Computed values

Ta2S5 in Cmmm by PBE → mean atomic volume 24.8 Å³/atom
In6Ga2Se5S3 in P3m1, [1-100] axis strained uniaxially by +1.5% by PBE+D3(BJ) → conduction-band effective mass 0.08 m₀
fluorite CaF2 by r2SCAN → mean atomic volume 13.5 Å³/atom; vs observed: volume 13.59 Å³/atom (diffraction)
GeSi3 in C2/m, external pressure of 2 GPa by GFN1-xTB (tight binding) (remark: without LO-TO splitting) → top zone-centre optical mode 462 cm^-1; vs observed: Si0.75Ge0.25 (diamond-type random alloy, Fd-3m): highest zone-centre phonon 502 cm⁻¹ (film, 300 K, Raman scattering)
NbMoN2 in P3m1 by LDA → DOS within ~0.4 eV of E_F 0.391 states/eV per atom
TiMo3S7Se in P3m1 by GFN1-xTB (tight binding) (remark: doubtful: it relaxed to a cell whose proportions differ from the given one's by over 8%) → mean atomic volume 18.1 Å³/atom
AlBi2FeO6 in R3 by PBE → calculated band gap E_g 0.92 eV
wurtzite AlSb in P63mc, under biaxial strain of +1.6% in the (0001) plane by PBE → energy difference ΔE with respect to the unstrained lattice 4.985 meV atom⁻¹, avg. in-plane stress (+ = tension) 1.739 GPa
lonsdaleite (C) in P63/mmc, (0001) plane strained biaxially by +1.6%, remaining dimensions unchanged by PBE0@PBE → calculated E_g^dir 6.682 eV; vs observed: unstrained C (diamond, Fd-3m): smallest direct gap 7.0 eV (approximate, optical spectrum threshold)
LaTeCl in P4/nmm by r2SCAN → mean atomic volume 28.8 Å³/atom
HfVO4 in I-4m2, spins ferromagnetic by LAK → maximum atom-resolved spin moment 1.080 μB
Ta3Zr2C3Si2 in R3m, using the Ta3Ti2C3Si2 cell parameters by PBEsol → average nearest-neighbor distance ⟨d_NN⟩ 2.259 Å, average distance from the Zr site to its 3 nearest neighbors 2.207 Å